First-principles data

Al; revPBE; volume per atom: 16.7 Å^3/atom [experimental value: volume = 16.60 Å³/atom (diffraction)]
Al3B5N8 [Pmm2], at 1 GPa; DFT (LDA); volume per atom: 9.4 Å^3/atom
15R-ZnS [R3m, no. 160]; PET-OMat-S (machine-learned potential); volume per atom: 20.2 Å^3/atom [experimental value: volume = 19.85 Å³/atom (15-layer polytype, diffraction)]
CdHgZn2S4 [P3m1]; DFT-PBE; volume per atom: 23.2 Å^3/atom